First-principles data

At the r2SCAN+rVV10 level, the (011) surface of orthorhombic NaPtGa$_{2}$ (Pnma, orthorhombic) shows a surface energy per unit area of 0.85 J/m^2. According to r2SCAN, monoclinic ThCoGa (C2/m, monoclinic) has a cell volume per atom of 19.2 Å³/atom. According to r2SCAN, the (010) surface of orthorhombic La$_{2}$Hg$_{5}$Sn$_{3}$ (Cmmm, orthorhombic) has a workfunction of 3.93 eV. At the r2SCAN, against HSE06's band edges level, interstitial H in InWO4F (C2/c) shows a donor ionization energy ΔE$_{D}$ from the conduction band edge of 1.76 eV, a deepest defect transition level, from the nearer of the VBM and CBM of 1.76 eV and a formation energy of H_i⁺ at the VBM relative to H$_{2}$ gas of -2.73 eV. At the r2SCAN level, KCuTe (P63/mmc) shows a cell volume per atom of 28.6 Å³/atom. In the lab, KCuTe (P63/mmc) shows a volume of 28.57 Å³/atom (diffraction). At the r2SCAN+rVV10 level, the (010) surface of SnICl (Pca21) (another cut) shows a surface energy per unit area of 0.23 J/m^2. According to r2SCAN, the (210) surface of cubic ZnBeS$_{2}$ (F-43m, cubic) has a surface energy per unit area of 0.89 J/m^2. At the r2SCAN level, Zr3InN (Cmcm) shows a modulus of rigidity (G) of 79 GPa and a modulus of elasticity in tension of 198 GPa. At the r2SCAN level, the (011) surface of triclinic HgIn$_{14}$Ge$_{6}$S$_{28}$ (P1, triclinic) (remark: may be polar) shows a surface energy per unit area of 0.27 J/m^2. At the r2SCAN level, K2TiO2(O2) (C2/c) shows a ρ of 3.05 g cm⁻³, a decomposition energy ΔE$_{d}$ (compound minus competing phases) of 19 meV per atom and an E$_{coh}$ of 4.80 eV per atom. At the r2SCAN level, the (110) surface of orthorhombic Be$_{2}$GeSiN$_{4}$ (Pmc2$_{1}$, orthorhombic) shows a surface energy per unit area of 2.53 J/m^2. At the r2SCAN level, the (110) surface of high-pressure clinoenstatite (MgSiO3) (C2/c) shows a surface energy per unit area of 1.10 J/m^2. According to r2SCAN+U, tetragonal Ni(NO$_{3}$)$_{2}$ (I4$_{1}$/a, tetragonal) has an enthalpy of formation of -0.55 eV per atom. Experiment gives Ni(NO3)2 (phase not stated) a formation enthalpy of -428 kJ/mol, or -0.493 eV/atom. According to r2SCAN, the (311) surface of CuCo5Se8 (F-43m) has a surface energy per unit area of 0.80 J/m^2. At the r2SCAN level, B at an interstitial site in tetragonal Y$_{4}$Rh$_{3}$Pt$_{9}$ (I4/mmm, tetragonal) shows an interstitial boron binding energy of 2.13 eV, a lattice volume expansion due to a single boron interstitial of 7.6 Å³ and a ΔM$_{tot}$ of the cell on adding one B atom of 0.00 μ_B. According to r2SCAN, monoclinic IrSn$_{2}$Ge (P2$_{1}$/c, monoclinic) has an enthalpy of formation of -0.15 eV per atom. According to r2SCAN, cubic K$_{3}$Yb$_{2}$(PO$_{4}$)$_{3}$ (Ia-3d, cubic) has a bulk modulus B$_{0}$ of 92 GPa. At the r2SCAN level, tetragonal SrThSc$_{2}$PtGeN (P4/nmm, tetragonal) shows a specific surface energy of the easiest face in its most favourable termination of 0.41 J/m^2 and a work function ϕ of the energetically favoured termination of the easiest-to-form crystal face of 1.68 eV. At the r2SCAN level, tetragonal CoPd$_{2}$ (P4/nmm, tetragonal) shows a bulk modulus B$_{0}$ of 186 GPa. At the r2SCAN+rVV10 level, NiAs-type TiSb shows a ρ of 6.46 g cm⁻³, a decomposition energy ΔE$_{d}$ (compound minus competing phases) of -36 meV per atom, an E$_{coh}$ of 4.44 eV per atom and a DOS at E$_{F}$ of 0.76 per eV per atom. At the r2SCAN level, a neutral Ti vacancy in cubic Ti$_{17}$Ru$_{25}$Rh$_{6}$Ge$_{16}$ (I-43m, cubic) shows a net magnetic moment of the vacancy supercell relative to the pristine supercell of 2.61 μ_B. According to r2SCAN+rVV10, the (121) surface of In2TeSe4 (I4/m) has a surface energy per unit area of 0.43 J/m^2. According to r2SCAN+rVV10, cubic Na$_{3}$Ca$_{2}$Th$_{3}$F$_{18}$ (I-43m, cubic) has a cell volume per atom of 13.8 Å³/atom. At the r2SCAN level, orthorhombic TaWGaB$_{2}$ (Pmmn, orthorhombic) shows a modulus of rigidity (G) of 171 GPa and a modulus of elasticity in tension of 423 GPa. At the r2SCAN level, SrCu2Ga2 (I4/mmm) shows an enthalpy of formation of -0.31 eV per atom. At the r2SCAN+rVV10 level, the (101) surface of monoclinic Ba$_{2}$PdH$_{4}$ (P2$_{1}$/c, monoclinic) shows a surface energy per unit area of 0.63 J/m^2. At the r2SCAN+rVV10 level, orthorhombic SrPr$_{2}$Sc$_{2}$O$_{7}$ (Cmc2$_{1}$, orthorhombic) shows a ρ of 5.68 g cm⁻³ and a decomposition energy ΔE$_{d}$ (compound minus competing phases) of 14 meV per atom. According to r2SCAN+rVV10, tetragonal KLiZnGeP$_{4}$ (I-4, tetragonal) has a ρ of 2.76 g cm⁻³, a decomposition energy ΔE$_{d}$ (compound minus competing phases) of 54 meV per atom and an E$_{coh}$ of 3.22 eV per atom. According to r2SCAN, orthorhombic YNi (Cmcm, orthorhombic) has a ρ of 6.10 g cm⁻³, a decomposition energy ΔE$_{d}$ (compound minus competing phases) of -24 meV per atom, an E$_{coh}$ of 4.76 eV per atom and a DOS at E$_{F}$ of 0.74 per eV per atom. According to r2SCAN, NiRh2Zn (Fm-3m) has a largest atom-resolved magnetic moment of 1.16 μ_B, a magnetization of 0.51 T, a spin polarization ratio at the Fermi energy (absolute value) of 17 % and an energy by which FM order is favored over the best competing order of 47.9 meV per magnetic atom. According to r2SCAN, the (211) surface of orthorhombic ZrFeCo (Imma, orthorhombic) has a surface energy per unit area of 2.33 J/m^2. At the PBEsol level, InSbO4 (P4/m) shows a net magnetization of 0.00 Bohr magnetons per atom.